Simulation summary

- NaK2P in Fm-3m: r2SCAN+D3(BJ) (remark: doubtful) m_h* (harmonic average over directions) 2.767 m₀
- VPt2S3Se3 in P3m1: rVV10 heat of formation -0.49 eV/atom
- Na6OTe2 in Fm-3m: r2SCAN+D3(BJ)-ATM electron effective mass m* 0.21 m₀
- Be2SnGeP4 in I-4: r2SCAN heat of formation -0.31 eV/atom
- BaSrAuSb in F-43m: r2SCAN m_h* (harmonic average over directions) 0.212 m₀, modulus of rigidity (Hill average) 19.32 GPa, modulus of elasticity (Hill average) 49.44 GPa, elastic constant C11 76.90 GPa, elastic constant C12 17.55 GPa
- Ta2AsP in Imm2: SevenNet-0 (machine-learned potential) modulus of rigidity (Hill average) 59.57 GPa, modulus of elasticity (Hill average) 160.6 GPa, ν_H 0.348, polycrystalline longitudinal elastic wave velocity v_l 4.714 km s⁻¹, transverse sound velocity v_t of the polycrystalline aggregate 2.276 km s⁻¹, θ_D from the mean sound velocity 296.9 K
- ScInS3 in R3c, same cell size and shape as ScBiS3: r2SCAN+D3(BJ)-ATM average high-frequency dielectric constant 7.823, directionally averaged long-wavelength refractive index 2.797
- LaNbS4 in C2/c: PBEsol crystal density 4.403 g/cc, mean distance to the closest neighbouring atom 2.455 Å, length of lattice vector a 7.978 Å, b 13.63 Å, c 6.148 Å, conventional unit cell angle β 125.7 °
- Be2CdZn2S5 in R3m, (11-20) plane strained biaxially by +2%: HSE06 c 47.43 Å, crystal density 3.665 g/cc, mean distance to the closest neighbouring atom 2.233 Å, shortest bond length from Be to its first coordination sphere 2.096 Å, maximum distance from Be to its first-shell neighbors 2.308 Å, out-of-plane strain ε_⊥ for the (11-20) orientation -1.438 %
- K2BiIO6 in Fm-3m: r2SCAN cell volume per atom 14.7 Å³/atom
- GeF2 in P212121: r2SCAN+rVV10 cell volume per atom 15.3 Å³/atom [measured: volume 16.73 Å³/atom (diffraction)]
- Cs2ScAlTe4 in C2: HSE06 electron effective mass m* 1.07 m₀